DFT results

When Ba5Ta4O15 (P-3m1) is measured, the volume is 14.29 Å³/atom (298 K, diffraction). hexagonal Ba5Ta4O15 in P63mc, No. 186 was studied in HSE, where its average volume per atom equals 14.6 Å^3/atom.